| compound | symmetry | system | theory | remark | result | lab value |
|---|---|---|---|---|---|---|
| TeI | P-3m1 | (11-21) surface | r2SCAN+D4 | - | surface energy 0.2 J/m² | - |
| Li4GaAl3O8 | P1, no. 1 | - | an optimally tuned hybrid with spin-orbit coupling | - | theoretical VBM–CBM gap 8.2 eV | - |
| Ca2Pb2MgSnTe6 | C2/m | - | HSE06 | - | theoretical VBM–CBM gap 1.1 eV | - |
| KInO2 | P63/mmc, no. 194 | - | r2SCAN | - | net magnetization 0.0 μB per atom | - |
| HgIn4Se3 | Pmn21, no. 31 | - | r2SCAN+rVV10 | - | ρ 5.78 g/cm³; decomposition energy ΔE_d (compound minus competing phases) 124 meV atom⁻¹; cohesive energy E_c 2.80 eV/atom | - |
| TiSb2 (titanium diantimonide) | C2/m, no. 12 | - | PBEsol | - | ΔH_f -0.4 eV/atom | - |
| AuInTe2 | P-4m2, no. 115 | - | r2SCAN | - | cell volume per atom 33 Å³ per atom | - |
| (0 0 1) Pt2AlGe surface | P21/c, no. 14 | - | PBEsol | - | E_vac − E_F 4.5 eV | - |
| NaCo3O6 | C2/m, no. 12 | - | PBEsol | - | ρ 4.37 g/cm³; decomposition energy ΔE_d (compound minus competing phases) -4 meV atom⁻¹; N(E_F) 0.75 per eV per atom | - |
| Ca3Al2Si3O12 | Ia-3d | (110) surface | r2SCAN | may be polar | surface energy 2.3 J/m² | - |
| InGa2AsSe3 | Pmm2, no. 25 | - | r2SCAN+rVV10 | - | ΔH_f -0.6 eV/atom | - |
| CdThSe3 | Cmcm, no. 63 | - | r2SCAN+rVV10 | - | ρ 7.57 g/cm³; decomposition energy ΔE_d (compound minus competing phases) 24 meV atom⁻¹; cohesive energy E_c 4.65 eV/atom | - |
| Er6IrI10 | P-1, no. 2 | - | r2SCAN+rVV10 | 4f moments left out; the magnetic order is undecided | maximum magnetic moment on an individual atom 0.05 μ_B; magnetization 0.02 T | - |
| rhombohedral lanthanum oxide fluoride | - | - | r2SCAN | - | ΔH_f -4.2 eV/atom | formation enthalpy -1211 kJ/mol (powder, 298 K, oxide melt drop solution calorimetry) |
| LiSm4Ni | F-43m | - | r2SCAN | - | ρ 6.77 g/cm³; N(E_F) 0.99 per eV per atom | - |
| Ca3SiO | Pnma, no. 62 | - | HSE06 | - | theoretical VBM–CBM gap 0.6 eV | band gap 0.87 eV (powder, diffuse reflectance) |
| La5RuGe3 | P63/mcm, no. 193 | - | r2SCAN | - | ΔH_f -0.7 eV/atom | - |
| Li2CaMgAl2N4 | P21, no. 4 | - | HSE06 | - | theoretical minimum direct energy gap 4.37 eV | - |
| (0 0 1) Cu6Au3Ge surface | P21/m, no. 11 | - | RPBE | - | RPBE adsorption energy of OH 0.33 eV; chlorine adsorption energy calculated with the RPBE functional -0.56 eV; RPBE adsorption energy of Cl relative to that of OH -0.88 eV | - |
| (0 0 1) BaScGe surface | I4/mmm, no. 139 | - | r2SCAN | - | ionization potential 1.9 eV | - |
| Ta3Au4 | I4/mmm, no. 139 | - | PBEsol | - | incompressibility 203 GPa | - |
| AgIn3As2Se2 | P-4m2, no. 115 | - | r2SCAN+rVV10 | - | cell volume per atom 28 Å³ per atom | - |
| BaCuAu | P63/mmc, no. 194 | - | r2SCAN | - | incompressibility 50 GPa | - |
| UB6O12 | Pc | - | r2SCAN | - | net magnetization 0.0 μB per atom | - |